formula  symmetry  system  measured  method  remark  result
Co<sub>2</sub>Ni<sub>2</sub>GeSi  P4mm, tetragonal  -  -  MACE-MPA-0 (machine-learned potential)  -  enthalpy of formation -0.27 eV per atom
half-Heusler LiCaP  F-43m  -  -  DFT-LDA  -  modulus of rigidity (Hill average) 21.21 GPa; Young's modulus E in the Hill approximation 55.37 GPa; elastic tensor component C<sub>11</sub> 91.53 GPa; elastic tensor component C<sub>12</sub> 25.44 GPa; elastic tensor component C<sub>44</sub> 15.64 GPa
SrGeSO6  P312  -  -  SevenNet-l3i5+D3(BJ) (machine-learned potential)  -  average volume per atom 11.9 Å3/atom
rock-salt SrO  -  strained +1.2% in shear between [001] and [110]  unstrained SrO (rock-salt, Fm-3m): refractive index 1.87 (at 589 nm)  HSE06+BSE  -  BSE refractive index at 589 nm 2.083
1T-PtTe<sub>2</sub>  -  -  -  PBEsol+SOC  -  lowest zone-centre optic mode frequency (negative when imaginary) 106.6 cm^-1
Sc<sub>2</sub>GaAlN<sub>4</sub>  C2/m, monoclinic  at 8 GPa  -  PBEsol on HSE06 bands + spin-orbit coupling  -  orientation-averaged electron mobility at 300 K 409.4 cm²/(V s); 300 K hole mobility μ<sub>p</sub>, avg. over crystal directions 203.0 cm²/(V s)
CaCd<sub>2</sub>ZnTe<sub>4</sub>  I-4, tetragonal  -  -  DFT (PBEsol)  -  average volume per atom 34.5 Å3/atom
Cu<sub>2</sub>HgSiSTe<sub>2</sub>Se  Cm, monoclinic  -  -  DFT (PBEsol)  -  calculated band-gap energy 0.00 eV
AlB<sub>2</sub>N<sub>3</sub>  Cm, monoclinic  -  -  r2SCAN+rVV10  without LO-TO splitting  highest optical phonon frequency at Γ 1319 cm^-1
Pt<sub>2</sub>Cu<sub>5</sub>Ni  I4/mmm, tetragonal  biaxial ε<sub>∥</sub> = -2%, (100) plane  -  DFT (PBEsol)  -  strain energy 9.957 meV atom⁻¹; mean in-plane stress σ<sub>∥</sub> (positive = tensile) -6.590 GPa
Cd<sub>6</sub>S<sub>3</sub>SeTe<sub>2</sub>  P3m1, trigonal  -  -  PET-OMAD-S (machine-learned potential)  -  lowest zone-centre optic mode frequency (negative when imaginary) 20.72 cm^-1; lattice thermal conductivity at 300 K, averaged over x, y and z 2.404 W/(m·K); lattice thermal conductivity perpendicular to the c axis at 300 K 2.551 W/(m·K); lattice thermal conductivity in the c direction at 300 K 2.108 W/(m·K); mean phonon thermal conductivity κ<sub>ph</sub> at 300 K, excluding phonon-isotope scattering 2.438 W/(m·K)
As<sub>5</sub>P<sub>3</sub>  P3m1, trigonal  uniaxial [11-20] strain of +1%  -  N12  -  density of states within about 0.2 eV of the Fermi energy 0.129 states/eV per atom
HfZrN<sub>2</sub>O  I4mm, tetragonal  uniaxial [110] strain of +0.5%  -  MACE-MPA-0 (machine-learned potential)  -  average volume per atom 17.9 Å3/atom
α-NaFeO2-type SrHfN<sub>2</sub>  -  biaxial ε<sub>∥</sub> = -2%, (0001) plane  -  SCAN  -  calculated minimum direct energy gap 1.106 eV
CdAlSbTe  R3m  -  -  DFT (PBEsol)  -  lowest zone-centre optic mode frequency (negative when imaginary) 36.35 cm^-1
MgZn<sub>2</sub>In<sub>2</sub>Se<sub>6</sub>  P1, triclinic  biaxial ε<sub>∥</sub> = +1%, (100) plane  -  DFT (PBEsol)  -  lowest zone-centre optic mode frequency (negative when imaginary) 43.80 cm^-1
RuPtGa<sub>2</sub>  P4/mmm, tetragonal  -  -  HSE06 hybrid DFT  -  average volume per atom 13.9 Å3/atom
Ni2CuAl4  I4/mmm  -  -  SevenNet-l3i5 (machine-learned potential)  without LO-TO splitting  highest optical phonon frequency at Γ 387 cm^-1
ZrTe<sub>2</sub>  R-3m, rhombohedral  uniaxial [11-20] strain of +1.2%  -  rVV10  -  density of states within about 0.2 eV of the Fermi energy 0.292 states/eV per atom; mean Fermi speed 4.435 10⁵ m/s; strain energy 0.735 meV atom⁻¹; stress along the uniaxial loading direction (positive for tension) 0.660 GPa
GaAl<sub>2</sub>PAs<sub>2</sub>  P3m1, trigonal  at 4 GPa  -  DFT (PBEsol)  -  average volume per atom 21.0 Å3/atom
CuIn  P63/mmc  +3% uniaxial strain along [1-100]  -  r2SCAN meta-GGA  -  lowest zone-centre optic mode frequency (negative when imaginary) 102.2 cm^-1
TiCo<sub>3</sub>Al<sub>2</sub>  P4/mmm, tetragonal  -  -  PBEsol+SOC  -  density of states within about 0.4 eV of the Fermi energy 0.658 states/eV per atom; largest local magnetic moment (spin contribution) 0.414 Bohr magnetons; largest magnitude of the atomic orbital moment μ<sub>L</sub> 0.015 Bohr magnetons
Ti<sub>2</sub>Pd<sub>3</sub>  C2/m, monoclinic  -  -  r2SCAN meta-GGA  -  enthalpy of formation -0.59 eV per atom
AgTi  P-6m2, hexagonal  -  AgTi (P4/nmm): formation enthalpy -3.199 kJ/mol (powder, direct synthesis calorimetry)  TM  doubtful: it includes the strain energy of another functional's geometry  enthalpy of formation 0.05 eV per atom